First-principles data

At the GGA-PBE level, trigonal ordered AlIn$_{0.5}$Ga$_{0.5}$O$_3$ (#164) (+1.6% biaxial strain in the (0001) plane, other dimensions held) shows a calculated min. direct gap of 2.342 eV.
At the r²SCAN level, monoclinic SnSSe (#9) (-0.8% uniaxial strain along [010]) shows a calculated min. direct gap of 1.924 eV.
According to GW (G0W0@PBE), tetragonal ordered MgGe$_{0.5}$Si$_{0.5}$N$_2$ (#82) has a calculated min. direct gap of 4.877 eV.
At the HSEsol level, an atomically thin sheet of BiGe$_2$SbS$_5$ (+2.25% biaxial strain in its plane) shows a calculated min. direct gap of 1.122 eV.
According to HSE06@PBE, trigonal ordered In$_{0.5}$Ga$_{0.5}$N (#156) (+0.75% uniaxial strain along [1-100]) has a calculated min. direct gap of 1.320 eV. When In0.5Ga0.5N (alloy, wurtzite, P63mc) is measured, the band gap is 1.75 eV (film, 295 K, optical absorption).
According to HSE06, ZrSnS4 (P-3m1) has a calculated min. direct gap of 2.466 eV.
According to GGA-PBEsol, cubic Mg$_2$SiO$_4$ (#227) (-2.4% uniaxial strain along [110]) has a calculated min. direct gap of 4.976 eV. In the lab, unstrained Mg2SiO4 (forsterite, Pnma) shows an optical gap of 7.5 eV (single crystal, onset of absorption, possibly excitonic, band gap may be higher, optical transmission).
At the LDA level, hexagonal WSSe (#187) shows a calculated min. direct gap of 0.993 eV. Experimentally, WSSe (alloy, P63/mmc) has an optical gap of 1.77 eV (1 layer, micro-photoluminescence peak).
According to PBE0@PBE, monoclinic Pb$_3$CdSe$_4$ (#12) (+3% biaxial strain in the (100) plane, other dimensions held) has a calculated min. direct gap of 2.083 eV.
At the GW (G0W0@PBEsol) level, monoclinic H$_2$CdSiO$_4$ (#6) shows a calculated min. direct gap of 4.561 eV.
At the rSCAN level, BaSrTi2O6 (I4mm) shows a calculated min. direct gap of 2.337 eV. Measurements on BaSrTi2O6 (alloy, Pm-3m) find a smallest direct gap of 3.96 eV (film, optical transmittance).
According to PBE0@PBE, Ba2ZrPbO6 (P4/mmm) (-3% uniaxial strain along [001]) has a calculated min. direct gap of 3.423 eV.
At the vdW-DF level, trigonal YInGa$_2$O$_6$ (#164) shows a calculated min. direct gap of 1.725 eV.
At the LDA level, orthorhombic SrTiO$_3$ (#74) (-0.8% biaxial strain in the (001) plane) shows a calculated min. direct gap of 1.935 eV. Experiment gives unstrained SrTiO3 (Pm-3m) a smallest direct gap of 3.85 eV (spectroscopic ellipsometry at room temperature).
At the GW (G0W0@PBE) level, cubic ZnO (#216) shows a calculated min. direct gap of 1.892 eV. Experimentally, it has a band gap of 3.27 eV (zinc blende).
According to HSE06@PBE, CdInGaSe4 (I-4) (-4.5% biaxial strain in the (110) plane) has a calculated min. direct gap of 1.716 eV.
According to LDA, trigonal LaYSe$_3$ (#156) (on the lattice of LaYS3) has a calculated min. direct gap of 1.185 eV.
At the HSE06 level, an atomically thin sheet of Cu$_2$WS$_4$ shows a calculated min. direct gap of 2.966 eV.
According to B3PW91, monoclinic ordered PbHgS$_{0.5}$Se$_{1.5}$ (#6) has a calculated min. direct gap of 1.417 eV.
According to HSE06@PBE, tetragonal NaLaSn$_2$O$_6$ (#121) has a calculated min. direct gap of 3.693 eV.
According to PBE0@PBE, BiSbSeTe2 (R3m) (+3.6% biaxial strain in the (0001) plane, other dimensions held) (remark: doubtful: the step to a band edge, which was taken from another method's bands, may not hold here) has a calculated min. direct gap of 0.240 eV.
At the HSE06@PBE level, InI (Cmcm) (+1.6% uniaxial strain along [010], other dimensions held) shows a calculated min. direct gap of 1.828 eV.
At the GW (G0W0@LDA) level, tetragonal HfO$_2$ (+1.5% uniaxial strain along [100]) shows a calculated min. direct gap of 6.437 eV. As measured, unstrained HfO2 (monoclinic, P21/c) has a smallest direct gap of 5.61 eV (powder, 300 K, diffuse reflectance).
According to GW (G0W0@LDA), orthorhombic ordered In$_{0.5}$Al$_{0.5}$P$_{0.5}$As$_{0.5}$ (#25) has a calculated min. direct gap of 1.222 eV.
According to rSCAN, rhombohedral ordered Ge$_{1.5}$Si$_{1.5}$N$_4$ (#166) (+3.6% uniaxial strain along [1-100]) has a calculated min. direct gap of 1.986 eV.
At the HSE06 level, Ga3Al2PAs4 (R3m) shows a calculated min. direct gap of 1.733 eV.
According to HSE06@PBE, SnSi5 (P3m1) has a calculated min. direct gap of 0.917 eV.
At the PBE+D3 level, Ga2AlN3 (P3m1) (at 3 GPa) shows a calculated min. direct gap of 2.295 eV. As measured, Ga2AlN3 (alloy, P63mc) has a band gap of 4.09 eV (film, photoluminescence peak).
According to GGA-PBE, monoclinic ordered MgSe$_{0.75}$Te$_{0.25}$ (#8) (+3% biaxial strain in the (001) plane) has a calculated min. direct gap of 2.127 eV.
According to vdW-DF-C09, SnGeN2 (Ima2) (-0.75% biaxial strain in the (001) plane) has a calculated min. direct gap of 1.431 eV.
At the HSEsol level, monoclinic ordered Sc$_{0.125}$Ga$_{0.5}$Al$_{0.375}$N (#6) shows a calculated min. direct gap of 3.961 eV.
According to MS2, an atomically thin sheet of HfSSe has a calculated min. direct gap of 0.979 eV.